{"compound": "Sr2Mg(BO3)2", "space_group": "C2/m", "method": "r²SCAN", "shear modulus [GPa]": 55, "Young's modulus [GPa]": 142}
{"compound": "trigonal LiAgCrF6", "space_group": "P312", "method": "HSE06", "calculated least direct gap [eV]": 2.12, "density [g/cm³]": 3.87}
{"compound": "monoclinic CoNb2O6 (cobalt niobate)", "space_group": "C2/c", "method": "r2SCAN+U", "density [g/cm³]": 5.33, "energy above competing phases [meV/atom]": -42, "measured": "CoNb2O6 (Pbcn): density = 5.56 g/cm³"}
{"compound": "monoclinic Fe2O3(OH)", "space_group": "C2/m", "method": "r2SCAN+U", "remark": "the magnetic order is undecided", "largest atomic moment [μB]": 3.95, "magnetisation [T]": 0.74, "size of the spin polarisation at Fermi level [%]": 100, "lead of parallel spins over the best other order [meV per magnetic atom]": -80}
{"compound": "cubic cesium tin chloride", "space_group": "Pm-3m", "method": "GGA-PBE", "volume [Å³/atom]": 35.7, "measured": "volume = 33.35 Å³/atom (diffraction)"}
{"compound": "monoclinic CdNiF5", "space_group": "C2/c", "method": "r2SCAN+U", "calculated least direct gap [eV]": 1.49}
{"compound": "RbCuBr4", "space_group": "P21/c", "method": "r2SCAN+rVV10", "formation energy [eV/atom]": -0.85}
{"compound": "rhombohedral NiAl2GeO6", "space_group": "R3", "method": "r²SCAN", "formation energy [eV/atom]": -2.42}
{"compound": "tetragonal Sc2MgPt2", "space_group": "P4/mbm", "method": "r²SCAN", "density [g/cm³]": 8.80, "energy above competing phases [meV/atom]": 20, "cohesive energy [eV/atom]": 5.31, "states at Fermi level [per eV per atom]": 0.79}
{"compound": "cubic RhPtBe2", "space_group": "Fm-3m", "method": "r²SCAN", "volume [Å³/atom]": 10.8}
{"compound": "triclinic Li11Fe2N7", "space_group": "P1", "method": "r²SCAN", "largest atomic moment [μB]": 1.55, "magnetisation [T]": 0.00, "lead of parallel spins over the best other order [meV per magnetic atom]": -16}
{"compound": "Li2GeO3", "space_group": "P21/c", "method": "GGA-PBEsol", "magnetic moment [μB/atom]": 0.00}
{"compound": "orthorhombic Rb2Au2Zn", "space_group": "Cmcm", "method": "r²SCAN", "calculated band gap [eV]": 0.00}
{"compound": "Th3O4F4", "space_group": "Cmmm", "method": "PBE0", "formation energy [eV/atom]": -4.11}
{"compound": "GdAu2Si2", "space_group": "I4/mmm", "method": "r²SCAN", "calculated band gap [eV]": 0.00}
{"compound": "Sr3Mn2Sb2Te2", "space_group": "R-3m", "method": "r²SCAN", "magnetic moment [μB/atom]": 0.00}